compound, symmetry, case, experiment, theory, remark, mean atomic volume [Å^3/atom]
La₂GaAl₂Sn, No. 187, "ordered, space group P6̄m2, 25% unlike pairs", -, PET-MAD-S 1.6 (machine-learned potential), -, 26
TiAu₄, No. 87, ε_biax = -1% in the (001) plane, -, PET-MAD-S 1.6 (machine-learned potential), -, 17
pyrochlore bismuth pyrostannate, No. 227, -, -, DFT-r2SCAN, -, 14
PuIr3B2, P6/mmm, +2.4% biaxial strain in the (0001) plane, -, DFT-HSE06, -, 14
C₅H₁₀N₁₀O₂, No. 2, -, "volume = 10.41 Å³/atom (100 K, diffraction)", HSE06+D3, -, 10
MgZnSeTe, Cc, -, -, DFT-PBEsol, -, 27
FeIr₂, No. 12, parallel spin alignment, -, DFT (LDA), doubtful, 13
LaHgSbS, No. 166, -, -, DFT-r2SCAN, -, 29
TiSTe, No. 24, -, -, r2SCANh, -, 32
Sr₄GaSi₃, No. 25, under uniaxial strain of -1% in the [001] direction, -, PET-MAD-S 1.6 (machine-learned potential), -, 28
C4H5F3O3, P-1, at 1.5 GPa, "C4H5F3O3 (P-1) at ambient pressure: volume = 9.98 Å³/atom (100 K, diffraction)", r2SCAN+D3(BJ), -, 9
MgCd₂Hg₂Te₅, No. 44, ε_biax = +3% in the (001) plane, -, PET-OMat-S (machine-learned potential), -, 37
Nb₄Li₃, No. 191, -, -, SOGGA, -, 16
TiFe3Cd2, P4/mmm, -, -, DFT-PBEsol, -, 14
fcc argon, No. 225, ε_biax = -0.8% in the (111) plane, -, SCAN+rVV10, -, 32
Ba₂Li₆In, No. 164, -, -, r2SCAN+D4+SOC, -, 29
Y5P4Sb, R-3m, -4.5% biaxial strain in the (10-10) plane, -, DFT-r2SCAN, -, 23
ZrNb₂Al₄, No. 139, -, -, SG4, -, 17
C₄H₁₂Br₄FeAs, No. 216, pressurized to 2 GPa, -, HSE06+D3, -, 13
InGaWO₆, No. 163, under uniaxial strain of -0.5% in the [0001] direction, -, DFT-HSE06, -, 11
Cu₂NiSn, No. 160, pressurized to 2.5 GPa, Cu2NiSn (Fm-3m) at ambient pressure: volume = 13.26 Å³/atom (diffraction), DFT-r2SCAN, -, 13
V₃Pd₂Pt, No. 123, -, -, PET-OMat-S (machine-learned potential), -, 14
NaBa₂Sr₂B₃N₆, No. 69, -, -, DFT-HSE06, -, 16
Sr₄Zr₃O₁₀, No. 139, under uniaxial strain of -1% in the [110] direction, -, PET-MAD-S 1.6 (machine-learned potential), -, 15